{"formula": "cubic elpasolite Cs₂NaYF₆", "xc": "HSE06", "calculated smallest direct gap [eV]": 9.12, "mass density [g cm⁻³]": 4.31, "energy above the convex hull of competing phases [meV/atom]": -18}
{"formula": "ZnMnO₃", "sg": "R-3, No. 148", "xc": "r2SCAN+U", "V/N [Å³/atom]": 10}
{"formula": "Zn₂(AsO₃)(OH)", "sg": "P1, No. 1", "xc": "r2SCAN", "V/N [Å³/atom]": 15}
{"formula": "Sr3In2P4", "sg": "Pnnm", "xc": "r2SCAN", "mass density [g cm⁻³]": 4.20, "energy above the convex hull of competing phases [meV/atom]": -14, "cohesive energy of the solid [eV/atom]": 3.66, "measured": "density 4.28 g/cm³ (orthorhombic, X-ray density)"}
{"formula": "Ag2PtBr6", "sg": "I4/m", "xc": "r2SCAN+rVV10", "mass density [g cm⁻³]": 6.14, "cohesive energy of the solid [eV/atom]": 2.72}
{"formula": "In₂Zr(BO₃)₂", "sg": "R-3, No. 148", "xc": "HSE06", "V/N [Å³/atom]": 16}
{"formula": "Rh₄SiP", "sg": "P4/mmm, No. 123", "xc": "r2SCAN", "total magnetic moment per atom [μB per atom]": 0.0}
{"formula": "La₂Mg", "sg": "P-62m, No. 189", "xc": "r2SCAN", "total magnetic moment per atom [μB per atom]": 0.0}
{"formula": "RbRh₂P₂", "sg": "I4/mmm, No. 139", "xc": "r2SCAN", "ω_max(Γ) without LO-TO splitting [cm-1]": 395, "lowest optic-mode frequency ω_opt,min [cm-1]": 73, "Rb vibrational wavenumber (in phase with its own images) [cm-1]": 72}
{"formula": "K5Ba5Cu12Te20", "sg": "P4mm", "xc": "r2SCAN", "mass density [g cm⁻³]": 5.77, "cohesive energy of the solid [eV/atom]": 3.31, "N(E_F) [per eV per atom]": 0.313}
{"formula": "half-Heusler ZrRuSb", "xc": "r2SCAN+rVV10", "E_f [eV/atom]": -0.7}
{"formula": "Ca3Ga4Ge", "sg": "I4/mcm", "xc": "r2SCAN", "E_f [eV/atom]": -0.4}
{"formula": "ReO₂F", "sg": "Cmmm, No. 65", "xc": "r2SCAN+rVV10", "mass density [g cm⁻³]": 6.99, "energy above the convex hull of competing phases [meV/atom]": 89, "cohesive energy of the solid [eV/atom]": 5.49, "N(E_F) [per eV per atom]": 0.13}
{"formula": "Ti₆CoPb₂", "sg": "P-62m, No. 189", "xc": "r2SCAN", "total magnetic moment per atom [μB per atom]": 0.0}
{"formula": "Nb₂Pt₃Sn₂Sb", "sg": "Imm2, No. 44", "xc": "r2SCAN", "mass density [g cm⁻³]": 10.42, "cohesive energy of the solid [eV/atom]": 5.39, "N(E_F) [per eV per atom]": 0.53}
{"formula": "Cs2TeI2Cl4", "sg": "I4/mmm", "xc": "r2SCAN+rVV10 with independent particles and HSE06's gap, at 589 nm", "birefringence at 589 nm (if below the direct band gap)": 0.992, "refractive index at 589 nm (for photon energies below the direct gap)": 2.59}
{"formula": "CaPdAg", "sg": "Pnma", "xc": "r2SCAN", "E_f [eV/atom]": -0.5}
{"formula": "NaHg", "sg": "Cmcm, No. 63", "xc": "r2SCAN", "V/N [Å³/atom]": 25, "measured": "volume 25.26 Å³/atom (diffraction)"}
{"formula": "NaCa₃SbO₆", "sg": "C2/c, No. 15", "xc": "r2SCAN", "V/N [Å³/atom]": 13}
{"formula": "PbCrO4", "sg": "I41/amd", "xc": "r2SCAN+rVV10", "calculated E_g [eV]": 1.9, "measured": "PbCrO4 (P21/c): band gap 2.3 eV"}
{"formula": "Y₂AlSi₂", "sg": "Immm, No. 71", "xc": "PBEsol, quasi-harmonic to first order", "average linear thermal expansion coefficient at 300 K (PBEsol) [×10⁻⁶ K⁻¹]": 10.5, "DFT-PBEsol average linear TEC in the range 300–1000 K [×10⁻⁶ K⁻¹]": 11.4, "Grüneisen γ (PBEsol, 300 K)": 1.51, "(∂P/∂T)_V at 300 K from PBEsol [MPa/K]": 2.88}
{"formula": "AlPS₄", "sg": "P222, No. 16", "xc": "HSE06+D3", "E_f [eV/atom]": -0.6}
{"formula": "K₂LiCaAu", "sg": "P2₁/m, No. 11", "xc": "r2SCAN", "attenuation length at a wavelength of 30.4 nm from time-dependent DFT [nm]": 33.9, "attenuation length at a wavelength of 58.4 nm from time-dependent DFT [nm]": 33.9, "reflectivity at 30.4 nm (TDDFT) [%]": 0.38, "reflectivity at 58.4 nm (TDDFT) [%]": 0.60}
{"formula": "CsTlI₂F₄", "sg": "R-3m, No. 166", "xc": "r2SCAN", "mass density [g cm⁻³]": 5.55, "energy above the convex hull of competing phases [meV/atom]": 132, "cohesive energy of the solid [eV/atom]": 2.77}